Formula & Symmetry & Method & Volume [Å³/atom] & expt. \\
\hline
Y8FeSb3TeSe3 & C2/m & SevenNet-l3i5 (machine-learned potential) & 27.9 & - \\
monoclinic Mg3Cd2BeS3Te3 & Cm & WC & 26.1 & - \\
TaMoCo5Al & Amm2 & hybrid DFT (HSE06) & 11.8 & - \\
rhombohedral CoSnF6 (cobalt tin fluoride) & R-3 & MACE-MPA-0 (machine-learned potential) & 14.9 & volume 13.65 Å³/atom (diffraction) \\
monoclinic Rb2TcCl2I4 & C2/m & DFT-PBEsol & 33.7 & - \\
tetragonal NpOI & P4/nmm & rVV10 & 25.0 & volume 25.14 Å³/atom (diffraction) \\
monoclinic SnGe2SiSe8 & P2 & DFT-PBEsol & 27.5 & - \\
orthorhombic Y2Se2Te & Immm & HSE12 & 32.1 & - \\
Ag2AlGaSSe3 & P1 & DFT-PBEsol & 23.2 & - \\
orthorhombic SnPtO4 (tin platinum oxide) & Cmmm & HISS & 11.2 & - \\
Nb4Ru5Ir & P-1 & DFT-PBEsol & 15.2 & - \\
monoclinic V4Cr3Mo2 intermetallic & Cm & SevenNet-l3i5 (machine-learned potential) & 13.2 & - \\